Q: What does PBEsol give for the (100) facet of V9Mo (C2/m) (12.2 Å film)?
A: The vacuum work function is 3.97 eV.

Q: What does r2SCAN give for a Bi substitutional on Ni in delta-Al3Ni2 (1 in 12)?
A: The substitution energy E_sub is 4.62 eV.

Q: What does HSE06 give for MgAg2SiTe3S (Cm) (remark: doubtful: it includes the strain energy of another functional's geometry)?
A: The formation enthalpy is -0.45 eV atom⁻¹.

Q: What does HSE06 give for O substituting for C in Hf3CSb (Cmcm) (1 in 6)?
A: The substitution energy E_sub is -2.22 eV.

Task: estimate the PBEsol+D3(BJ) result for the (11-20) facet of ordered In0.5Al0.5P0.5Sb0.5 (P3m1) (8.5 Å film).
Answer: VBM depth below vacuum 4.87 eV

Task: estimate the PBEsol result for α-lithium iridate (C2/m) (remark: without LO-TO splitting).
Answer: top zone-centre optical mode 673 1/cm
In the lab, it shows a highest zone-centre phonon of 640 cm⁻¹ (powder, micro-Raman).

Q: What does r2SCAN+D4 give for ordered Cd0.125Zn0.875S (Pm)?
A: The calculated maximum bandgap in the neighbourhood of the Fermi energy is 2.511 eV and the calculated HOMO-LUMO energy gap ΔEHL is 2.511 eV.

Task: estimate the r2SCAN result for the (110) surface of Mg3Zn2In (P4/mmm) (4.6 Å film).
Answer: ⟨dNN⟩ 2.842 angstrom, geometric slab thickness excluding atomic radii 3.402 angstrom and minimum interatomic distance 2.726 angstrom

Q: What does HSE06 give for a Ni substitutional on Co (next to 2 Cu and 6 Sn) in Co2AuCu3Sn6 (P312) (1 in 6) (remark: doubtful: it includes the strain energy of another functional's geometry)?
A: The substitution energy E_sub is -0.98 eV.

Task: estimate the PBEsol+DMFT result for a Mn substitutional on Cr in CrPtPdNi (F222) (1 in 8).
Answer: max. long-lived d moment (PM state) 3.734 μ_B and largest instantaneous d-electron local moment 3.867 μ_B

Task: estimate the r2SCAN result for S substituting for Se in Y4AsP2Se (P2/m) (1 in 4).
Answer: near-Fermi-level density of states (DOS, window half-width ≈ 0.4 eV) 0.222 states/eV per atom

Q: What does LDA give for MnSnSe4 (C2/m)?
A: The near-Fermi-level density of states (DOS, window half-width ≈ 0.4 eV) is 0.404 states/eV per atom, the spin polarization near the Fermi level is -5.02 % and the highest spin magnetic moment among all atomic sites is 2.931 μ_B.

Task: estimate the vdW-DF-cx result for RbTlI2 (R3m).
Answer: orientationally averaged effective hole mass (harmonic average) 1.822 mₑ

Task: estimate the PBEsol result for Mg6Si2N (Fm-3m).
Answer: Hill-averaged Poisson ratio 0.243, longitudinal wave velocity of the polycrystalline aggregate 7.114 km s⁻¹, transverse elastic wave velocity in the polycrystal 4.143 km s⁻¹ and ΘD (elastic) 534.7 K

Task: estimate the r2SCAN result for the (100) facet of K2NaI3 (Immm) (7.2 Å film).
Answer: VBM depth below vacuum 5.44 eV

Q: What does PBEsol give for neutral interstitial He in Ta5Pd (P4/mmm) (24-atom cell, from the pure elements)?
A: The energy of formation is 3.32 eV.

Q: What does r2SCAN+rVV10 give for PbBiPO5 (P-1)?
A: The calculated maximum bandgap in the neighbourhood of the Fermi energy is 3.914 eV and the calculated HOMO-LUMO energy gap ΔEHL is 3.914 eV.

Task: estimate the HSE06 result for the (111) facet of L12 CrPt3 (6.7 Å film) (remark: doubtful).
Answer: vacuum work function 5.28 eV

Q: What does PBE0 give for Li2VF6 (P4_2/mnm)?
A: The calculated HOMO-LUMO energy gap ΔEHL is 4.257 eV and the highest spin magnetic moment among all atomic sites is 0.838 μ_B.

Task: estimate the PBEsol result for the (100) facet of HfZr2Ga2 (P4/mbm) (7.2 Å film).
Answer: vacuum work function 3.79 eV

Q: What does LDA give for a neutral Te monovacancy (site 4 of 5) in ordered Cd0.8Hg0.2Te (Cm) (30-atom cell, from the pure elements) (remark: doubtful: it includes the strain energy of another functional's geometry)?
A: The energy of formation is 2.35 eV.

Task: estimate the PBEsol+D3(BJ) result for a P substitutional on N (5-fold site) in Li4Sr3Ge2N6 (C2/m) (1 in 18) (remark: doubtful: it includes the strain energy of another functional's geometry).
Answer: substitution energy E_sub 0.74 eV

Q: What does PBEsol give for Ga2SSe2 (Cm)?
A: The lowest zone-centre optic mode frequency (negative when imaginary) is 42.46 1/cm.

Task: estimate the MS1 result for neutral interstitial C in Ta2MoAlN2 (P4/nmm) (48-atom cell, from the pure elements) (remark: doubtful: it includes the strain energy of another functional's geometry).
Answer: energy of formation 1.74 eV

Q: What does HSE06 give for a neutral Au vacancy in BaPtAuAs2 (P4/nmm) (30-atom cell, from the pure elements) (remark: doubtful: it includes the strain energy of another functional's geometry)?
A: The energy of formation is 0.45 eV.

Q: What does HSE06 give for BaPd2Al5 (Immm)?
A: The calculated bandgap is 0.00 eV.

Q: What does PBEsol give for Cl substituting for S (next to 3 In and 1 Mg) in MgMnIn4S8 (R3m) (1 in 16) (remark: not the ground state)?
A: The substitution energy E_sub is -0.10 eV.

Task: estimate the PBEsol result for a N substitutional on C (next to 5 Hf and 1 Mo) in Hf3MoC4 (P-1) (1 in 16).
Answer: near-Fermi-level density of states (DOS, window half-width ≈ 0.4 eV) 0.320 states/eV per atom

Q: What does HSE06+D3 give for a sheet of C3N2H4I (C2/m) (1 layer)?
A: The VBM depth below vacuum is 6.18 eV.

Q: What does optB86b-vdW give for the (11-20) facet of PtNiF2 (R-3m) (8.4 Å film)?
A: The vacuum work function is 5.24 eV.

Q: What does optB88-vdW give for a neutral Ti monovacancy in MgTiO3 (magnesium titanate) (P-1) (30-atom cell, from the pure elements) (remark: doubtful: it includes the strain energy of another functional's geometry)?
A: The energy of formation is 15.20 eV.

Task: estimate the r2SCAN result for AuCu2Mg (F222).
Answer: volume per atom 14.4 Å3/atom